Computed values

Ga<sub>4</sub>SiO<sub>4</sub> (I-4); GFN1-xTB (tight binding) (remark: without LO-TO splitting); highest zone-center phonon frequency 519 cm⁻¹
NbAl2Mn3 (P4/mmm); HISS (remark: without LO-TO splitting); highest zone-center phonon frequency 273 cm⁻¹
Cs<sub>3</sub>Ag<sub>2</sub>Br (P4/mmm); rev-vdW-DF2 (remark: without LO-TO splitting); highest zone-center phonon frequency 85 cm⁻¹
rutile tin dioxide (P4<sub>2</sub>/mnm), uniaxially strained by +1.2% along [100]; r²SCAN (remark: without LO-TO splitting); highest zone-center phonon frequency 759 cm⁻¹ [experimental value: unstrained SnO2 (rutile, P42/mnm): highest zone-centre phonon = 779.5 cm⁻¹ (powder, 80 K, Raman spectroscopy)]